Computed values

1. Pr2Te4O11 [C2/c]: r2SCAN0 volume 15.5 Å³ per atom [lab value: volume 15.30 Å³/atom (diffraction)]
2. IrGe [#62]: optB86b-vdW formation energy -0.30 eV per atom [lab value: formation enthalpy -66.2 kJ/mol (by direct synthesis calorimetry)]
3. SnZrS3 [#62]: HSE06, corrected for spin-orbit coupling formation energy -1.24 eV per atom
4. alpha-tetraphosphorus trisulfide: revTPSS (remark: it relaxed far from the starting structure) formation energy -0.17 eV per atom [lab value: formation enthalpy -224.6 kJ/mol (298 K)]
5. α-KHF2 [I4/mcm]: vdW-DF3-opt2 (remark: without LO-TO splitting) highest zone-center phonon frequency 1477 cm⁻¹ [lab value: highest zone-centre phonon 1450 cm⁻¹ (infrared absorption between 90 and 293 K)]
6. Sr2PbO4-type dicadmium stannate: RPBE volume 13.6 Å³ per atom [lab value: volume 12.51 Å³/atom (diffraction)]
7. perovskite TiYO3 [#62]: HSE06 (remark: the highest polar mode's) TO phonon at Γ 560 cm⁻¹
8. hauerite (manganese disulphide) [#205]: PBE formation energy -0.35 eV per atom [lab value: formation enthalpy -225.71 kJ/mol (298 K)]